First-principles data

Formula & Symmetry & Case & Theory & Remark & Result & lab value \\
\hline
Ti3B2Si & P63/mmc & - & PET-MAD-S 1.6 (machine-learned potential) & - & bulk modulus 149 GPa & - \\
cubic Mo$_{2}$Co & Fm$\bar{3}$m & - & LDA & not the ground state & density of states within about 0.2 eV of the Fermi level 1.390 states/eV per atom; mean Fermi velocity 3.194 10⁵ m/s; spin polarisation near the Fermi level 4.18 % & - \\
monoclinic TaVS$_{5}$ & C2/m & - & PET-MAD-S 1.6 (machine-learned potential) & - & volume 31 Å³ per atom & - \\
monoclinic KScAu$_{2}$Al$_{2}$ & Cm & lattice parameters set to KEuAu$_{2}$Al$_{2}$ values & PBE & - & mean distance to the nearest neighbour 2.741 Å; mean distance from the Sc site to its 16 nearest neighbours 3.509 Å & - \\
cubic Sr$_{2}$ZrSnO$_{6}$ & Fm$\bar{3}$m & - & SevenNet-0 (machine-learned potential) & - & volume 14 Å³ per atom & - \\
monoclinic Ge$_{15}$Si & Pm & -1.5% strain applied along the [010] axis & PBEsol & - & energy relative to the unstrained cell 1.815 meV/atom; uniaxial stress, positive in tension -1.815 GPa & - \\
Mo3ReS8 & Pmm2 & -1% uniaxial strain along [100] & GFN1-xTB (tight binding) & - & density of states within about 0.4 eV of the Fermi level 0.244 states/eV per atom & - \\
tetragonal Tl$_{2}$Pb$_{2}$CuO$_{6}$ & I4/mmm & - & PBE & - & volume 16 Å³ per atom & - \\
tetragonal strontium carbide & I4/mmm & - & GW (G₀W₀@PBE) & - & theoretical smallest direct gap 4.386 eV & - \\
CdO & Fm-3m & at 6 GPa & PBEsol & doubtful & density of states within about 0.2 eV of the Fermi level 0.040 states/eV per atom & - \\
PdPtI4 & Pc & - & PBEsol & - & transverse speed of sound in a polycrystal 1.180 km/s; elastic Debye temperature 122.9 K & - \\
monoclinic AlGaPAs & Pm & - & PBEsol & - & volume 21 Å³ per atom & - \\
trigonal TaSiC$_{2}$ & P3m1 & ε$_{biax}$ = +1.5% in the (0001) plane & MACE-MPA-0 (machine-learned potential) & - & energy relative to the unstrained cell 3.193 meV/atom; mean in-plane stress, positive in tension 2.687 GPa & - \\
monoclinic manganese phosphorus trisulfide & C2/m & +2.25% strain applied along the [010] axis & LDA+U & doubtful: the result may have an error that comes from the set-up or the analysis & largest spin moment on one atom 4.349 μB & unstrained MnPS3 (C2/m): ordered moment 4.43 μB (for Mn, by neutron diffraction) \\
rhombohedral Ge$_{9}$Si$_{5}$ & R3m & ε$_{biax}$ = -1.6% in the (0001) plane & PBEsol & - & lattice constant a 3.881 Å; lattice constant c 67.99 Å; density 4.460 g/cm³; mean distance to the nearest neighbour 2.383 Å; shortest distance from Si to its first shell of neighbours 2.341 Å; longest distance from Si to its first shell of neighbours 2.399 Å & - \\
NbWTi2O8 & Pm & -1.5% biaxial strain in the (001) plane & r2SCAN & - & volume 11 Å³ per atom & - \\
hexagonal W$_{3}$Mo$_{5}$N$_{8}$ & P$\bar{6}$m2 & - & r2SCAN & - & lattice constant a 2.848 Å; lattice constant c 22.98 Å; density 11.77 g/cm³; mean distance to the nearest neighbour 2.159 Å; shortest distance from Mo to its first shell of neighbours 2.136 Å; longest distance from Mo to its first shell of neighbours 2.217 Å & - \\
trigonal Sn$_{2}$SSe$_{2}$Te & P3m1 & - & PBE+D3(BJ) & - & density of states within about 0.2 eV of the Fermi level 0.474 states/eV per atom & - \\
cubic LiCuS & F$\bar{4}$3m & - & PBEsol & - & lowest optical phonon at the zone centre (negative if imaginary) 168.2 cm⁻¹ & - \\
wurtzite AlAs & P63mc & - & SevenNet-0 (machine-learned potential) & - & bulk modulus 67 GPa & AlAs (F-43m): bulk modulus 75.3 GPa \\
Sn$_{2}$SSe & - & freestanding sheet, +1.6% in-plane uniaxial strain perpendicular to the shortest lattice vector & PBE & - & electron affinity 3.4 eV & - \\
CuAu-I ordered InGaAs$_{2}$ & - & - & LDA & - & bulk modulus 67 GPa & - \\
hexagonal SbAgSn$_{2}$Al$_{2}$ & P$\bar{6}$m2 & at p = 1.5 GPa & PBE & - & change in volume -2.513 % & - \\
Mn6SiSnC2 & P4/mmm & -1.2% biaxial strain in the (001) plane & PBEsol & doubtful & energy relative to the unstrained cell 5.642 meV/atom & - \\